monoclinic ZrSi2O6 [#15], start: r²SCAN by GW (G0W0@r2SCAN) => calculated band gap 8.3 eV
cubic Hf3ZrN4 [#221], neutral N vacancy defect by DFT-r2SCAN => change of the net moment by a vacancy 0.00 μB
orthorhombic Cd3(BO3)(PO4) [#33] by DFT-r2SCAN => calculated least direct gap 2.88 eV
orthorhombic YIrZn2(010) slab [#63] by DFT-r2SCAN => surface energy 1.0 J/m2
CaTi2SnO6 [Pmn21] by DFT-HSE06 => volume 12 Å³/atom
tetragonal In2GeSe [#122], against: InP by G0W0@r2SCAN => calculated band gap by G0W0 0.40 eV
orthorhombic Tl2Cu2SnTe4 [#42], neutral Cu vacancy defect, Cu-rich by DFT-r2SCAN => defect formation energy 0.1 eV
tetragonal Hg3BeS4 [#121] by derived from a search for surface states (r2SCAN) (remark: may differ on a face or cut of like energy) => share of the crystal's semilocal gap that the face keeps 100 %
triclinic Ag24RuSb7O32 [#1] by DFT-r2SCAN => volume 14 Å³/atom
tetragonal MgHgZn2S4 [#121], interstitial N atom by r2SCAN, against HSE06's band edges => defect's donor level, below the conduction-band bottom 1.57 eV, defect's acceptor level, above the valence-band top 2.33 eV, defect's deepest level, from the nearer band edge 1.11 eV
spinel ZnFe2O4 [#227] by r2SCAN+U => volume 11 Å³/atom; vs experimental value: volume 10.74 Å³/atom (diffraction)
CuNiCr2O8 [P-1], (01-2) surface by r2SCAN+U+rVV10 (remark: about 1.1 eV more on a face of like energy) => semilocal ionisation energy 7.55 eV, semilocal electron affinity 6.61 eV
orthorhombic Fe2Ir(021) slab [#63] by DFT-r2SCAN => surface energy 2.5 J/m2
triclinic Ag7V18O48 [#1] by r2SCAN+U (remark: the magnetic order is undecided) => net moment 0.0 μB/atom
monoclinic Ca2ScTaO6 [#14] by TASK => calculated excess of the least direct gap over the band gap in TASK 0.00 eV
SnV2O6 [P-31m] by r2SCAN+rVV10 => energy of formation -2.4 eV/atom
tetragonal Pd2Ag [#139] by DFT-r2SCAN => net moment 0.0 μB/atom
orthorhombic Y2Te3 [#70] by Slack's formula on r2SCAN's elastic constants => lattice thermal conductivity at 300 K by Slack's formula 2.4 W/(m K)
tetragonal ThPtSi [#109] by DFT-r2SCAN => shear modulus 42 GPa, Young's modulus 115 GPa
LaMg4Ge2 [P42/mnm] by DFT-r2SCAN => energy of formation -0.5 eV/atom
orthorhombic PdCr2O6 [#58] by DFT-r2SCAN => volume 10 Å³/atom
cubic Pd5Se8(111) slab [#216] by the study of adsorption in BEEF-vdW (on RPBE's structures) => spread of the adsorption energy of O over BEEF-vdW's ensemble 0.08 eV, spread of the adsorption energy of CO over BEEF-vdW's ensemble 0.11 eV, spread of the adsorption energy of O less that of CO over BEEF-vdW's ensemble 0.08 eV
hexagonal MoRu3 [#187], interstitial Se atom by DFT-r2SCAN (remark: with the framework broken) => binding energy of one added Se atom -3.92 eV
tetragonal LiPd6Zn2 [#136] by DFT-r2SCAN => shear modulus 52 GPa, Young's modulus 140 GPa